First-principles data

Formula; Symmetry; Theory; Volume [Å³/atom]; observed
CoTe2; P-3m1; r²SCAN+SOC; 23.3; CoTe2 (Pnnm): volume = 21.60 Å³/atom (diffraction)